Simulation summary

Within PBEsol, Al6 Co1 Ni1 Ru1(11-20) (space group P3m1) (6.0 Å thick layer) is found to have a work function φ of 4.5 eV. Within PBE, neutral Ga<sub>Se</sub> in a sheet of ordered GaSe<sub>0.5</sub>S<sub>0.5</sub> (36 atoms/cell) is found to have a largest atomic spin magnetic moment of 0.121 μB. Within PBE, Nb substituting for Sn in Cu2ZnSnS4 (space group I-4) (1 in 4) is found to have a cell parameter a of 5.458 angstrom, a c-axis lattice parameter of 10.93 angstrom, a mean dopant–neighbour distance over the 4 closest atoms of 2.363 angstrom and a change in cell volume per atom of -0.770 %. Measurements on Ni2MnSn (Fm-3m) find a saturation moment per atom of 1 μB (L2_1 Heusler, 3 K, SQUID M(H) extrapolated from 7 T). Within PBEsol, Heusler Ni<sub>2</sub>MnSn is found to have a magnetization M of 1.0 μ_B/atom.